DFT results

formula & space group & system & measured & theory & average volume per atom [Å^3/atom] \\
\hline
Ag$_{3}$In & I4/mmm, No. 139 & at 6 GPa & Ag3In (Pm-3m) at ambient pressure: volume 17.79 Å³/atom (diffraction) & DFT (PBEsol) & 16.8 \\